DFT results

In3Ga2AlP6 (Pm)
functional: r2SCAN meta-GGA
volume per atom: 22.9 A^3/atom

ZnZrO3 (I4/mcm)
functional: TPSSh
computed Eg^dir: 1.562 eV

TaWZrS6 (Cm)
functional: r2SCAN+D3(BJ)
density ρ: 6.040 g/cm³
mean nearest-neighbour distance: 2.456 Å
cell parameter a: 12.36 Å
b lattice parameter: 3.332 Å
cell length c: 9.880 Å
β (conventional cell): 118.8 °

LiHf2Cl6 (P-31m), pressurized to 1.5 GPa
functional: DFT (PBEsol)
density of states N(E) averaged over approximately EF ± 0.2 eV: 0.741 states/eV per atom

NbNi4 (R-3m)
functional: PET-OMat-S (machine-learned potential)
volume per atom: 12.5 A^3/atom

Y2InGaC2O2 (P3m1)
functional: SevenNet-0+D3(BJ) (machine-learned potential)
volume per atom: 14.7 A^3/atom

Nb3GeO6 (P6_322)
functional: MACE-MPA-0 (machine-learned potential)
volume per atom: 13.9 A^3/atom

HgBr3 (C2)
functional: DFT-LDA
computed bandgap energy: 1.71 eV

TaTiRu2 (P4/mmm)
functional: r2SCAN meta-GGA
cell parameter a: 4.406 Å
cell length c: 3.118 Å
density ρ: 11.82 g/cm³
mean nearest-neighbour distance: 2.699 Å

La5PSb4 (I4/mmm)
functional: PET-OMat-S (machine-learned potential)
frequency of the lowest Γ-point optical mode (negative values denote imaginary frequencies): 32.05 1/cm

Mg4AgAl3 (P4/mmm)
functional: HSEsol+SOC
computed bandgap energy: 0.00 eV

HfSn2PtS8 (P3m1), (0001) biaxial strain, ε = +1.2%
functional: TM
onset energy of strong light absorption (abs. coeff. 10/μm): 1.892 eV
spectral reflectance at 589 nm: 36.21 %
n(589 nm): 3.828
k (589 nm): 0.832
n(193 nm): 2.447
k (193 nm): 1.877

Ti2Ta5 (I4/mmm), (100) biaxial strain, ε = -2.4%
functional: DFT (PBEsol)
density of states N(E) averaged over approximately EF ± 0.2 eV: 1.632 states/eV per atom
ΔE vs. the undeformed cell: 13.98 meV/atom
mean in-plane normal stress in the tension-positive convention: -4.691 GPa

FeCoPt (P63/mmc), at 6 GPa
functional: PBEsol+SOC
computed bandgap energy: 0.00 eV

Ag12Sn2BiAs (I4/mmm)
functional: MACE-MPA-0 (machine-learned potential)
remark: without LO-TO splitting
highest phonon wavenumber at q = 0 (without LO–TO splitting): 122 1/cm

2H delafossite InAgO2
functional: PBEsol+D3(BJ)
remark: doubtful: the gap is so narrow that the bands may be inverted
directionally averaged hole effective mass (harmonic mean): 1.172 m_e

chalcopyrite CuAlSe2, uniaxial ε_[001] = +1%, ε⊥ = 0
functional: SCAN
computed bandgap energy: 1.43 eV
measured: unstrained CuAlSe2 (I-42d): band gap = 2.74 eV (single crystal, 77 K, photoreflectance A exciton)

Ag3Cu5 (P2/m), (001) biaxial strain, ε = +3%
functional: r2SCAN meta-GGA
ΔE vs. the undeformed cell: 6.452 meV/atom
mean in-plane normal stress in the tension-positive convention: 1.918 GPa

ZrPtS4 (P-1)
functional: MACE-MPA-0+D3(BJ) (machine-learned potential)
arithmetic mean of the Voigt and Reuss shear moduli: 16.09 GPa
aggregate Young's modulus Y (VRH): 42.52 GPa
highest Gamma-point phonon wavenumber of the calculated cell: 328.9 1/cm
ΔE relative to the P2/m configuration: -33.09 meV/atom
polycrystalline Poisson's ratio ν (Hill average): 0.321

CaFe2Si2 (I4/mmm), uniaxial ε_[001] = -3%, ε⊥ = 0
functional: HSE06 hybrid DFT
remark: doubtful
ΔE vs. the undeformed cell: 7.297 meV/atom
σ_uniaxial (tensile > 0): -5.369 GPa

Sr2TiNbO6 (C2/m)
functional: SevenNet-0 (machine-learned potential)
remark: without LO-TO splitting
highest phonon wavenumber at q = 0 (without LO–TO splitting): 670 1/cm

Sc2In2Se3Te3 (Pm), pressurized to 4 GPa
functional: PBEsol+SOC
computed bandgap energy: 0.00 eV

GeBiS (C2/m)
functional: revTPSS
density of states N(E) averaged over approximately EF ± 0.2 eV: 0.168 states/eV per atom

CoCu3In2 (Cm)
functional: HSE06 hybrid DFT
computed bandgap energy: 0.00 eV